BaPtZn2 in Cmcm; r2SCAN meta-GGA; atomic volume 23.4 Å³/atom
rock-salt TaC in Fm-3m; r2SCAN+rVV10; atomic volume 11.1 Å³/atom [expt.: volume 11.04 Å³/atom (diffraction)]
ordered Mg0.125Cd0.625Zn0.25 in Amm2; r2SCAN meta-GGA; atomic volume 19.6 Å³/atom
Nb2W3C3N2 in Amm2; r2SCAN meta-GGA; atomic volume 10.6 Å³/atom
Ca2WO5 in P21/c; r2SCAN meta-GGA; atomic volume 12.4 Å³/atom
CsAuI2Br in I4/mmm; r2SCAN+rVV10; atomic volume 38.1 Å³/atom
Mg2SnSb2 in P-3m1; r2SCAN+rVV10; atomic volume 28.1 Å³/atom
LiSc2MoSi2 in P21/m; r2SCAN meta-GGA; atomic volume 17.2 Å³/atom